First-principles data

[HSE06@PBE] tin zinc hafnium oxide (SnZn3Hf4O12) (#204): theoretical bandgap = 4.80 eV
[PET-OMat-S (machine-learned potential)] iron platinum (#166): atomic volume = 14.1 Å³ per atom [lab value: FePt (P4/mmm): volume 13.70 Å³/atom (diffraction)]
[Stillinger-Weber (force field)] ordered Hg0.5Zn0.5Te (#156), +1% uniaxial strain along [0001] (remark: without LO-TO splitting): highest phonon wavenumber at q = 0 (without LO–TO splitting) = 264 1/cm
[LAK] CrVO2S2 (#65): density of states N(E) averaged over approximately EF ± 0.2 eV = 0.230 states/eV per atom, spin polarisation near the Fermi level = 69.55 %, largest local magnetic moment (spin contribution) = 2.708 μ_B